First-principles data

r2SCAN+rVV10 predicts that TaS2 in R-3m, No. 166 has a density of states within about 0.4 eV of the Fermi level of 0.457 states/eV per atom and a highest zone-centre vibration of the computed cell of 381.0 cm⁻¹.
HSE06 hybrid DFT predicts that Ti2N2O in C2/m, No. 12 (remark: doubtful: two programs disagree under PBEsol) has a formation energy of -2.02 eV per atom.
DFT (PBEsol) predicts that K4H3F in I4/mmm, No. 139 (at 6 gigapascals) has a static dielectric constant of 5.4.
SOGGA predicts that SrCaSi4 in I-4m2, No. 119 has a volume of 20.7 Å³ per atom.
DFT (PBEsol) gives Hf3TiRh4Sb4 in P-43m, No. 215 an electron effective mass of 0.63 electron masses.
PET-OMat-S+D3(BJ) (machine-learned potential) gives SiSSe in C2/m, No. 12 (at 1 gigapascals) (remark: without LO-TO splitting) a highest zone-center phonon of 567 cm⁻¹.
HSE06+BSE predicts that Ba2ScSbO6 in Fm-3m, No. 225 has a refractive index at 589 nm with excitons of 2.143.
SOGGA11 predicts that Sn2GeSe3 in P3m1 (remark: doubtful: differences from other cells or methods may come from unequal k-meshes, smearings or other settings) has a lowest optical phonon at the zone centre (negative if imaginary) of 79.50 cm⁻¹.
SevenNet-0+D3(BJ) (machine-learned potential) predicts that MgCdZn2Te4 in Cm, No. 8 has a bulk modulus of 44 GPa.
DFT (PBEsol) gives Nb5Al3 in Cmmm a density of states within about 0.2 eV of the Fermi level of 0.633 states/eV per atom, a shear modulus (Hill average) of 65.57 GPa, a Young's modulus (Hill average) of 173.1 GPa, a Poisson's ratio (Hill average) of 0.320, a longitudinal speed of sound in a polycrystal of 6.051 km/s and a transverse speed of sound in a polycrystal of 3.115 km/s.
r2SCAN meta-GGA gives MgCaO2 in Pmmn a bulk modulus of 136 GPa.
HSE06 hybrid DFT gives C54-TiSi2 a volume of 13.9 Å³ per atom. Measurements on it find a volume of 14.14 Å³/atom (diffraction).